DFT results

* Fe$_{3}$NiP$_{2}$ (iron nickel phosphide) [Pmn2$_{1}$, No. 31]: PET-OMat-S (machine-learned potential) ΔE$_{f}$ -0.49 eV per atom
* ordered Sc$_{0.5}$In$_{0.25}$Al$_{0.25}$N [R-3m, No. 166]: PET-OMat-S (machine-learned potential) ΔE$_{f}$ -1.14 eV per atom
* 2H-WTe$_{2}$, sheet, 1L: PET-OMat-S (machine-learned potential) (remark: doubtful: it includes the strain energy of another functional's geometry) ΔE$_{f}$ -0.08 eV per atom
* Ru-Ni compound Ru$_{5}$Ni [Pmn2$_{1}$, No. 31]: r²SCAN+rVV10 (remark: doubtful: it includes the strain energy of another functional's geometry) ΔE$_{f}$ 0.09 eV per atom
* Sc$_{3}$Ta$_{3}$Al$_{2}$N$_{2}$ (scandium tantalum aluminum nitride) [Amm2, No. 38]: LDA (remark: doubtful: it includes the strain energy of another functional's geometry) ΔE$_{f}$ -0.96 eV per atom
* Sr-La compound SrLa [P-6m2, No. 187]: SCAN (remark: doubtful: it includes the strain energy of another functional's geometry) ΔE$_{f}$ 0.18 eV per atom
* MoSeTe [P6$_{3}$mc, No. 186], sheet, 1L: PBE+D3(BJ) ΔE$_{f}$ -0.33 eV per atom
* Bi$_{3}$Sb$_{3}$SeS$_{2}$Te$_{6}$ [Cm, No. 8]: PBE+D3(BJ) ΔE$_{f}$ -0.26 eV per atom
* ordered In$_{1.5}$Al$_{0.5}$O$_{3}$ [Cm, No. 8]: MACE-MPA-0 (machine-learned potential) ΔE$_{f}$ -1.99 eV per atom
* Pd2Si [P-62m]: PET-MAD-S 1.6 (machine-learned potential) ΔE$_{f}$ -0.69 eV per atom [measured: formation enthalpy -240.2 kJ/mol]
* rock-salt LaTe [Fm-3m, No. 225]: SevenNet-l3i5 (machine-learned potential) ΔE$_{f}$ -1.60 eV per atom [measured: formation enthalpy -279.2 kJ/mol (298 K, Knudsen effusion mass spectrometry)]
* zinc-blende BP: PET-OMAD-S (machine-learned potential) ΔE$_{f}$ -0.44 eV per atom [measured: formation enthalpy -0.598 eV per atom (give or take 0.024, from β-rhombohedral boron and white phosphorus, at 298 K, by fluorine combustion calorimetry)]
* Y$_{3}$LuO$_{6}$ (yttrium lutetium oxide) [Cm, No. 8]: r2SCAN ΔE$_{f}$ -3.82 eV per atom
* Ga$_{3}$PAsSb [Cm, No. 8]: PET-OMAD-S (machine-learned potential) ΔE$_{f}$ -0.26 eV per atom
* ordered MoS$_{1.5}$Te$_{0.5}$ [Cm, No. 8]: PET-MAD-S 1.6 (machine-learned potential) (remark: doubtful: it includes the strain energy of another functional's geometry) ΔE$_{f}$ -0.80 eV per atom
* In$_{2}$GaSb$_{3}$ (indium gallium antimonide) [Cc, No. 9]: PBE ΔE$_{f}$ -0.12 eV per atom